Calculated properties

DFT (PBE) predicts that TaLaO4 (space group P-4m2, #115) has an energy of formation of -2.88 eV per atom.
r²SCAN+rVV10 gives CoNi4Si10 (space group R-3m) (remark: doubtful: it includes the strain energy of another functional's geometry) an energy of formation of -0.39 eV per atom.
DFT-LDA gives ordered Sn0.5Si0.25Ge0.25O2 (space group Pm, #6) (remark: doubtful: it includes the strain energy of another functional's geometry) an energy of formation of -2.23 eV per atom.
PBE+D3(BJ) predicts that TaPI (space group P3m1, #156) has an energy of formation of -0.36 eV per atom.
DFT (PBEsol) gives SnCuO2 (space group P4/nmm, #129) an energy of formation of -0.87 eV per atom.
r2SCAN meta-GGA gives AgEuO2 (space group R-3m, #166) (remark: doubtful: it includes the strain energy of another functional's geometry) an energy of formation of -2.10 eV per atom.
DFT-LDA gives AlB3N4 (space group Pmm2) (remark: doubtful: it includes the strain energy of another functional's geometry) an energy of formation of -1.13 eV per atom.
Measurements on Cu2Sb (P4/nmm) find a formation enthalpy of -12 kJ/mol, or -0.04 eV/atom (thermochemical compilation). r²SCAN+rVV10 gives Cu2Sb (space group P4/nmm) (remark: doubtful: it includes the strain energy of another functional's geometry) an energy of formation of 0.02 eV per atom.
PBE+D3(BJ) gives Pt3SSe4Te (space group Cm, #8) an energy of formation of -0.10 eV per atom.
PET-OMAD-S (machine-learned potential) predicts that SnHgNa2 (space group F-43m, #216) has an energy of formation of -0.24 eV per atom.
PBE+D3(BJ) predicts that 1T-IrTe2 has an energy of formation of -0.26 eV per atom.
SevenNet-0 (machine-learned potential) predicts that TaScO2Te2 (space group P3m1, #156) (remark: doubtful: it includes the strain energy of another functional's geometry) has an energy of formation of -1.60 eV per atom.
DFT (PBEsol) predicts that TaFeO2Se2 (space group P2/m, #10) has an energy of formation of -1.22 eV per atom.
DFT (PBE) gives Ta2CSi (space group Pmm2) an energy of formation of -0.18 eV per atom.
DFT (PBEsol) gives Ir3TiSi3Ge (space group Pm, #6) (remark: doubtful: it includes the strain energy of another functional's geometry) an energy of formation of -0.59 eV per atom.
DFT (PBE) gives ordered Hf0.25Zr0.75Se2 (space group P1, #1) (remark: doubtful: it includes the strain energy of another functional's geometry) an energy of formation of -1.24 eV per atom.
PBE+D3(BJ) gives ordered InSe0.875S0.125 (space group P3m1, #156) an energy of formation of -0.48 eV per atom.
DFT (PBEsol) predicts that LiAlFe4Se8 (space group F-43m) has an energy of formation of -0.41 eV per atom.
rev-vdW-DF2 predicts that PbCdO2 (space group P4/nmm, #129) has an energy of formation of -1.07 eV per atom.
DFT-LDA gives TaCrMo4N6 (space group P3m1) (remark: doubtful: it includes the strain energy of another functional's geometry) an energy of formation of -1.14 eV per atom.
SevenNet-0 (machine-learned potential) gives Cd4Se3Te (space group P3m1) an energy of formation of -0.58 eV per atom.
DFT-LDA gives Ge2BiSb3Te8 (space group Pm) (remark: doubtful: it includes the strain energy of another functional's geometry) an energy of formation of 0.02 eV per atom.
As measured, SiO2 (P42/mnm) has a formation enthalpy of -874.4 kJ/mol (stishovite, 298 K). TPSS predicts that stishovite (SiO2) (space group P42/mnm, #136) (remark: doubtful: it includes the strain energy of another functional's geometry) has an energy of formation of -2.77 eV per atom.
DFT-LDA predicts that K2As2SnS6 (space group P-3) (remark: doubtful: it includes the strain energy of another functional's geometry) has an energy of formation of -0.71 eV per atom.
DFT (PBEsol) predicts that LaYTa2O8 (space group C2) (remark: doubtful: it includes the strain energy of another functional's geometry) has an energy of formation of -3.33 eV per atom.
rev-vdW-DF2 gives TiSiC2 (space group P3m1, #156) (P3m1 order with 38% unlike pairs) (remark: doubtful: it includes the strain energy of another functional's geometry) an energy of formation of -0.16 eV per atom.
Measurements on TiPbO3 (P4mm) find a formation enthalpy of -1195 kJ/mol, or -2.4765 eV/atom (298 K). DFT (PBE) gives cubic TiPbO3 (space group Pm-3m, #221) an energy of formation of -2.31 eV per atom.
MACE-MPA-0 (machine-learned potential) predicts that ordered AlP0.4As0.4Sb0.2 (space group I-4m2, #119) has an energy of formation of -0.45 eV per atom.
TPSS gives MgAlSe2I (space group P2/m) an energy of formation of -0.77 eV per atom.
DFT (PBEsol) predicts that VCaSrO4 (space group I4mm, #107) (remark: doubtful: it includes the strain energy of another functional's geometry) has an energy of formation of -3.01 eV per atom.
r2SCAN meta-GGA predicts that OsRu3B8 (space group Amm2) has an energy of formation of -0.30 eV per atom.
PBE+U predicts that VLiSeO4 (space group Pnma, #62) has an energy of formation of -1.95 eV per atom.